Crystal & Symmetry & Case & Functional & Remark & Result & experiment \\
\hline
tetragonal bismuth oxyselenide & I4/mmm & cadmium dopant on a bismuth site, 1-in-10 replacement & DFT (PBEsol) & - & substitution energy 1.11 eV & - \\
lime (calcia) & - & bismuth dopant on a calcium site, 1-in-16 replacement & DFT-LDA & doubtful: it includes the strain energy of another functional's geometry & substitution energy 6.88 eV & - \\
tetragonal TiHf₄N₄ & I4/m & (001) face, 9.0-Å-thick slab & r2SCAN meta-GGA & - & work function 2.87 eV & - \\
RuNi5 & Pmmn & (010) surface, 7.5 Å film & HISS & - & density of states within about 0.2 eV of the Fermi level 0.151 states/eV per atom; spin polarisation near the Fermi level -6.71 %; largest spin moment on one atom 1.993 μB & - \\
zincblende indium monophosphide & F4̄3m & nickel dopant on an indium site, 1-in-16 replacement & TASK & - & net spin moment of the cell 3 μB; largest spin moment on one atom 1.372 μB & - \\
tetragonal Mo₂WTiSi₈ & P4/mmm & neutral tungsten vacancy defect, 48-site supercell, all Δμ = 0 relative to the elemental phases & r²SCAN+SOC & doubtful: it includes the strain energy of another functional's geometry & formation energy 3.98 eV & - \\
rhombohedral InZn₂La₄ & R3̄m & (101̄1) face, 8.9-Å-thick slab & r2SCAN meta-GGA & - & surface energy 0.83 J/m² & - \\
L12 Rh₃Ti & - & - & optPBE-vdW & - & volume 14.3 Å³ per atom & volume = 13.96 Å³/atom (diffraction) \\
tetragonal PtMg₂SrGe & I4mm & neutral platinum self-interstitial, 25-atom simulation cell & LAK & - & density of states within about 0.4 eV of the Fermi level 0.405 states/eV per atom & - \\
L12 Co₃V & - & (311) face, 5.2-Å-thick slab & r2SCAN meta-GGA & doubtful & work function 4.34 eV & - \\
rhombohedral Au₄Ca₃ & R3̄ & silver dopant on a gold site (site 1 of 3), 1-in-16 replacement & r2SCAN meta-GGA & - & density of states within about 0.4 eV of the Fermi level 0.418 states/eV per atom & - \\
Cs2AgAuCl6 & I4/mmm & - & optB88-vdW & - & theoretical band gap 0.00 eV & - \\
orthorhombic AlZr₃Hf₂ & Amm2 & - & PET-OMAD-S (machine-learned potential) & - & formation energy -0.15 eV per atom & - \\
Y2Cu2Te & P-6m2 & Ni substituting for Cu (site 2 of 2), 1 in 12 & DFT (PBEsol) & - & substitution energy -0.31 eV & - \\
tetragonal NiCo₂Y₃ & P4/mmm & (110) face, 4.7-Å-thick slab & HSE06 hybrid DFT & - & work function 2.77 eV & - \\
monoclinic ordered PbSn₃Se₂.₅S₁.₅ & Cm & - & r²SCANh & doubtful: it includes the strain energy of another functional's geometry & energy of mixing from PbSn3S4 and PbSn3Se4 in the Pm structure 5.312 meV/atom & - \\
orthorhombic Au₃Y₂La₃ & Immm & - & DFT (PBEsol) & - & elastic Debye temperature 166.8 K & - \\
hexagonal niobium diboride & - & nitrogen dopant on a boron site, 1-in-16 replacement & HSE12s & - & density of states within about 0.4 eV of the Fermi level 0.321 states/eV per atom & - \\
Nb2CSe2 & P-3m1 & sheet, 2 layers & vdW-DF-C09 & - & cleavage energy 0.43 J/m² & - \\
AuTi & - & (100) film, approx. thickness 14 Å, Cu instead of the outermost Au & SOGGA & - & magnetic moment 0.40 μB per atom & - \\
L21 GaMnCo₂ & - & palladium dopant on a cobalt site, 1-in-16 replacement & r2SCAN meta-GGA & - & density of states within about 0.4 eV of the Fermi level 0.735 states/eV per atom; spin polarisation near the Fermi level 3.87 %; net spin moment of the cell 36.35 μB; largest spin moment on one atom 3.155 μB & - \\
tetragonal ordered HgSe₀.₅Te₀.₅ & P4̄m2 & (100) face, 20.2-Å-thick slab & HSE06 hybrid DFT & - & theoretical band gap 0.46 eV & - \\
cubic SnTa & P2₁3 & (001) face, 13.5-Å-thick slab & r²SCAN+SOC & - & work function 4.20 eV & - \\
triclinic Ag₅ScO₉ & P1 & middle dopant–dopant configuration & HSE06 hybrid DFT & - & theoretical widest gap near the Fermi level 1.520 eV; theoretical gap between filled and empty levels 1.520 eV; interaction energy of the pair (negative for attraction) -0.082 eV & - \\
cubic ordered FeSi₀.₂₅Ge₀.₇₅ & Im3̄m & - & DFT (PBEsol) & - & volume 11.4 Å³ per atom & - \\
rhombohedral ZnHf₂C & R3̄m & (112̄0) face, 9.7-Å-thick slab & HSE06 hybrid DFT & - & work function 3.25 eV & - \\
tetragonal AgPd₁₄Nb & P4/mmm & neutral niobium-on-palladium antisite defect (site 5 of 5), 32-atom simulation cell & DFT-LDA & - & density of states within about 0.4 eV of the Fermi level 0.875 states/eV per atom & - \\
hexagonal SnAlNb₄C₂ & P6̄m2 & germanium dopant on a carbon site, 1-in-8 replacement & r2SCAN meta-GGA & - & density of states within about 0.4 eV of the Fermi level 0.464 states/eV per atom & - \\
monoclinic PtSn₂Se₂S₄ & Cm & - & evGW0@r²SCAN & - & theoretical band gap 1.81 eV & - \\
monoclinic CoAsO₄ & C2/m & sheet, number of layers: 4 & HSE06+D3 & - & mean distance to the nearest neighbour 1.837 Å; height between the outermost atoms 15.90 Å; mean spacing of the layers 4.652 Å & - \\
tetragonal Al₄CuRu₃ & P4/mmm & zinc dopant on an aluminum site, with 25% zinc & rMS-RPBEl & - & density of states within about 0.4 eV of the Fermi level 0.594 states/eV per atom & - \\
monoclinic ordered GeSe₀.₇₅Te₀.₂₅ & P2₁/m & - & rev-vdW-DF2 & - & hole mass (harmonic mean over directions) 0.392 m_e & - \\